First-principles data

According to r2SCAN+rVV10, Cs2Te2 in Cmce has an E_form of -1.0 eV per atom.
According to r2SCAN, calcium lanthanum cobalt nitride (CaLaCo2N2) in No. 115 has a maximum local moment m_max of 1.22 μB, a magnetization of 0.00 T, a spin polarization ratio at the Fermi energy (absolute value) of 0.00 % and an energy of the lowest non-ferromagnetic order relative to the ferromagnetic state of -26.5 meV per magnetic atom.
At the r2SCAN level, BaZr12C9O6 in Cmcm shows a calculated energy gap of 0.0 eV.
In experiments on SrTa2O6 (orthorhombic, Pnma), the band gap is 4.4 eV. At the HSE06 level, strontium tantalum oxide (SrTa2O6) in No. 139 shows a calculated E_g^dir of 3.73 eV, a D_calc of 7.36 g cm⁻³ and a decomposition energy (negative if stable) of 46 meV/atom.
When PbTiO3 (P4mm) is measured, the density is 7.82 g/cm³ (macedonite, tetragonal, natural mineral). At the r2SCAN+rVV10 level, tetragonal PbTiO3 in No. 99 shows a D_calc of 7.96 g cm⁻³, a decomposition energy (negative if stable) of -40 meV/atom and a cohesive energy (E_coh) of 5.91 eV per atom.
According to HSE06, thallium lead fluoride (TlPbF3) in No. 62 has a net spin moment of 0.0 μ_B/atom.
At the r2SCAN+rVV10 level, a (10-17) slab of CaSiTe3 in No. 148 shows a vacuum work function of 5.3 eV.
According to HSE06, Cu2BeSiTe4 in I-42m has an E_form of -0.3 eV per atom.
At the r2SCAN level, Ca3(BO3)As in No. 194 shows an E_form of -2.6 eV per atom.
Experimentally, PbS (galena, Fm-3m) has a band gap of 0.4 eV. According to HSE06, lead sulfide (PbS) in No. 128 has a calculated energy gap of 1.2 eV.
According to r2SCAN, potassium scandium sulfide (K3Sc8S12) in No. 10 has a net spin moment of 0.0 μ_B/atom.
According to r2SCAN, Ni2SiP in No. 61 has a modulus of elasticity in shear of 77 GPa and an elastic modulus of 201 GPa.
At the r2SCAN+D4 level, Y2Cu2O2(OH)SeS in No. 160 shows a D_calc of 5.25 g cm⁻³, a decomposition energy (negative if stable) of 38 meV/atom and a D(E_F) of 0.26 per eV per atom.
At the r2SCAN+rVV10 level, a (10-14) slab of RaB2O4 in No. 161 (remark: may be polar) shows a surface energy per unit area of 0.6 J/m^2.
According to r2SCAN, Bi2MgCdZnI12 in No. 149 has a bulk modulus K of 10 GPa.
According to r2SCAN, a (001) slab of Ba5SrMg2Si4O16 in No. 5 (alternative slab cut) (remark: may be polar) has a surface energy per unit area of 1.9 J/m^2.
At the r2SCAN+rVV10 level, Li2ZnO2 in P63/mmc shows an E_form of -1.8 eV per atom.
At the r2SCAN level, samarium iridium boride (Sm2IrB3) in No. 191 shows a D_calc of 9.71 g cm⁻³, a decomposition energy (negative if stable) of 250 meV/atom and a D(E_F) of 0.63 per eV per atom.
At the r2SCAN level, a (001) slab of lutetium tin oxide (Lu2SnO) in No. 63 shows a surface energy per unit area of 1.1 J/m^2.
According to r2SCAN, lithium lanthanum cobalt oxide (LiLa2CoO6) in No. 14 has an energy to create one oxygen vacancy on a crystal facet of -0.28 eV.
Experimentally, SiC (R3m) has a volume of 10.33 Å³/atom (diffraction). According to HSE06, SiC in No. 173 has a mean atomic volume of 11 Å3/atom.
According to HSE06, V3(BO3)2 in No. 58 has a calculated E_g^dir of 3.65 eV, a D_calc of 4.13 g cm⁻³ and a decomposition energy (negative if stable) of 20 meV/atom.
At the HSE06 level, Cd31CmPTe23S8 in No. 8 shows a calculated energy gap of 1.5 eV.
According to HSE06, barium gallium oxide (BaGa4O7) in No. 176 (carriers: electrons) has a HSE06 minimum same-k energy spacing from the lowest conduction band to the next near the conduction band minimum (up to 5 eV) of 0.98 eV.